First-principles data

orthorhombic FrCuO<sub>2</sub> (Cmcm, #63)
functional: PBEsol
computed bandgap: 0.87 eV

cubic LaYPdZn (F-43m, #216)
functional: SOGGA
elastic tensor component C<sub>44</sub>: 23.32 GPa
VRH Poisson's ratio: 0.368
speed of sound (longitudinal, polycrystalline): 3.743 km/s
transverse sound velocity v<sub>t</sub> of the polycrystalline aggregate: 1.710 km/s
Debye temperature from elastic constants: 202.6 K

cubic InZnF<sub>3</sub> (Pm-3m, #221)
functional: mBJ
computed bandgap: 3.41 eV

AuCuAl2Se4 (I-4)
functional: r2SCAN
frequency of the lowest Γ-point optical mode (negative values denote imaginary frequencies): 16.92 1/cm

trigonal TiMoGeC<sub>3</sub> (P3m1, #156), +0.8% equibiaxial strain in (0001)
functional: PBEsol
computed bandgap: 0.00 eV

α-quartz SiO2 (P3221), +1% biaxial strain in the (0001) plane
functional: PET-OMAD-S (machine-learned potential)
ΔE vs. the undeformed cell: 0.673 meV/atom
average in-plane normal stress (+ tensile, − compressive): 0.817 GPa

tetragonal MgTiCu<sub>4</sub>In<sub>2</sub> (P4/mmm, #123)
functional: OFR2
density of states N(E) averaged over approximately E<sub>F</sub> ± 0.2 eV: 0.338 states/eV per atom

Pd2AuSn2 (P3m1), at 3 GPa
functional: PET-OMat-S (machine-learned potential)
frequency of the lowest Γ-point optical mode (negative values denote imaginary frequencies): 50.31 1/cm

triclinic Ag<sub>2</sub>Ge<sub>2</sub>Si<sub>2</sub>As<sub>5</sub>P (P1, #1)
functional: PBEsol
average distance from As to its 4 nearest neighbors: 2.458 Å

rhombohedral Cd<sub>2</sub>Be<sub>2</sub>S<sub>3</sub>Se (R3m, #160), under uniaxial strain of -1% in the [1-100] direction
functional: HSE06
computed bandgap: 2.59 eV

rhombohedral MgHf<sub>2</sub>C (R3m, #160)
functional: r2SCAN
phonon contribution to the basal-plane electrical resistivity at 300 K: 19.02 μΩ·cm
ρ<sub>c</sub> (phonon-limited, 300 K): 59.81 μΩ·cm
λ<sub>ep</sub>: 0.323
electronic mean free path at T = 300 K: 6.793 nm

hexagonal ordered Mg<sub>0.5</sub>Zn<sub>0.5</sub>O (P-6m2, #187), pressurized to 3 GPa
functional: PET-OMat-S (machine-learned potential)
direction-averaged lattice contribution to the thermal conductivity at 300 K: 27.57 W m⁻¹ K⁻¹
in-plane (⊥ c) lattice thermal conductivity at 300 K: 22.00 W m⁻¹ K⁻¹
phonon thermal conductivity along the c-axis at 300 K: 38.72 W m⁻¹ K⁻¹
average lattice thermal conductivity of the isotopically pure crystal at 300 K: 28.74 W m⁻¹ K⁻¹

monoclinic Al<sub>2</sub>ZnSnN<sub>4</sub> (Pm, #6)
functional: LDA
computed minimum direct band gap: 1.000 eV

trigonal silver fulminate (AgNCO), pressurized to 12 GPa
functional: PBEsol
volume per atom: 12.3 Å^3/atom
experiment: AgNCO (R-3) at ambient pressure: volume 16.27 Å³/atom (diffraction)

B1 HfN, shear strain of +1.8% between the [001] and [110] directions
functional: vdW-DF3-opt2
frequency of the lowest Γ-point optical mode (negative values denote imaginary frequencies): 493.9 1/cm

HgInAt4 (I-4)
functional: PBEsol
enthalpy of formation: -0.36 eV/atom

monoclinic Tl<sub>2</sub>PdHgCl<sub>6</sub> (C2/m, #12), shear strain of +1.5% between the [001] and [010] directions
functional: PET-MAD-S 1.6 (machine-learned potential)
ΔE vs. the undeformed cell: 0.152 meV/atom
shear stress: 0.108 GPa

orthorhombic Bi<sub>2</sub>S<sub>2</sub>Se (Immm, #71)
functional: TPSSh
computed bandgap: 1.31 eV

tetragonal La<sub>2</sub>AsS (P4/mmm, #123)
functional: PBEsol
volume per atom: 26.5 Å^3/atom

CuAl2-type Ta<sub>2</sub>Ni, +2% biaxial strain in (100), no Poisson relaxation
functional: PBEsol
density of states N(E) averaged over approximately E<sub>F</sub> ± 0.2 eV: 0.998 states/eV per atom
ΔE vs. the undeformed cell: 18.92 meV/atom
average in-plane normal stress (+ tensile, − compressive): 9.541 GPa

rhombohedral Tl<sub>2</sub>Ga<sub>2</sub>Se<sub>3</sub>Te (R3m, #160), +1.6% equibiaxial strain in (0001)
functional: r2SCAN+D3(BJ)-ATM
ΔE vs. the undeformed cell: 3.664 meV/atom
average in-plane normal stress (+ tensile, − compressive): 1.215 GPa

V3IrGeSi3 (R3), on the lattice of Co3IrGeSi3
functional: PBEsol
density of states N(E) averaged over approximately E<sub>F</sub> ± 0.2 eV: 0.737 states/eV per atom

HgBe4Se4Te (Imm2)
functional: PBEsol
static ε<sub>r</sub>: 12.2

monoclinic GaIn<sub>2</sub>B<sub>2</sub>N<sub>5</sub> (Cm, #8)
functional: MACE-MPA-0 (machine-learned potential)
highest zone-center phonon frequency of the computed cell: 848.5 1/cm